Simulation summary

[DFT (PBEsol)] In2Ga3YN6 (No. 156): calculated largest E_g near the Fermi energy = 0.558 eV, calculated energy of the lowest unoccupied state relative to the highest occupied state = 0.558 eV
[DFT (PBE)] CdZn2S2Se (No. 44): calculated largest E_g near the Fermi energy = 1.130 eV, calculated energy of the lowest unoccupied state relative to the highest occupied state = 1.130 eV
[rSCAN] 2H-SiC (P63mc), P substituting for Si, 1 in 18: calculated largest E_g near the Fermi energy = 2.716 eV, calculated energy of the lowest unoccupied state relative to the highest occupied state = 0.000 eV; vs observed: undoped SiC (2H, P63mc): band gap 3.3 eV (298 K, indirect, approximate)
[HSE06 hybrid DFT] Cs4PdPtC4 (No. 164): calculated largest E_g near the Fermi energy = 2.276 eV, calculated energy of the lowest unoccupied state relative to the highest occupied state = 2.276 eV
[HSE06 hybrid DFT] Li2IrReO6 (R-3): calculated largest E_g near the Fermi energy = 0.957 eV, calculated energy of the lowest unoccupied state relative to the highest occupied state = 0.957 eV
[HSE06@PBE] magnesium aluminum oxide (No. 74), neutral O-site vacancy (next to 3 Al and 1 Mg), 28-atom simulation cell: calculated largest E_g near the Fermi energy = 3.328 eV, calculated energy of the lowest unoccupied state relative to the highest occupied state = 3.328 eV
[HSE06@PBE] Mo3SSe3Te2, neutral Se vacancy (site 2 of 3) in a sheet, 27-atom cell: calculated largest E_g near the Fermi energy = 1.552 eV, calculated energy of the lowest unoccupied state relative to the highest occupied state = 1.552 eV
[DFT (PBE)] SnSSe, Se-site As in a sheet, As doping level: 14.3% (remark: doubtful: the moment doesn't fit the electron count, so bands are partly filled on this k-mesh): calculated largest E_g near the Fermi energy = 0.597 eV, calculated energy of the lowest unoccupied state relative to the highest occupied state = 0.000 eV
[HSE06 hybrid DFT] Al6SbAs5 (No. 157): calculated largest E_g near the Fermi energy = 2.217 eV, calculated energy of the lowest unoccupied state relative to the highest occupied state = 2.217 eV
[PBE0] HfZr4O10 (I4/m), neutral Hf-on-Zr antisite, 45-atom cell: calculated largest E_g near the Fermi energy = 5.751 eV, calculated energy of the lowest unoccupied state relative to the highest occupied state = 5.751 eV
[PBE+D3(BJ)] LiAuS (No. 70), Li-site Cd, on 1 of 8 sublattice sites (remark: doubtful: the moment doesn't fit the electron count, so bands are partly filled on this k-mesh): calculated largest E_g near the Fermi energy = 1.028 eV, calculated energy of the lowest unoccupied state relative to the highest occupied state = 0.000 eV
[HSE06@PBE] HfZr3O8 (No. 25): calculated largest E_g near the Fermi energy = 6.147 eV, calculated energy of the lowest unoccupied state relative to the highest occupied state = 6.147 eV
[PBE+D3(BJ)] CuPt-ordered GaAlAs2 (R3m): calculated largest E_g near the Fermi energy = 0.876 eV, calculated energy of the lowest unoccupied state relative to the highest occupied state = 0.876 eV
[GFN1-xTB (tight binding)] WSSe (No. 164), at a (0001) biaxial strain of +1.5%, indices referred to the ordered structure's axes: calculated largest E_g near the Fermi energy = 1.462 eV, calculated energy of the lowest unoccupied state relative to the highest occupied state = 1.462 eV; vs observed: WSSe (P3m1): optical gap 1.9 eV (film, 1 layer, 0 K, photoluminescence)
[PBE0@PBE] GeSi3O8 (C2): calculated largest E_g near the Fermi energy = 7.506 eV, calculated energy of the lowest unoccupied state relative to the highest occupied state = 7.506 eV
[DFT (PBE)] zinc-blende gallium(III) phosphide: calculated largest E_g near the Fermi energy = 1.582 eV, calculated energy of the lowest unoccupied state relative to the highest occupied state = 1.582 eV; vs observed: band gap 2.26 eV (cubic, 300 K)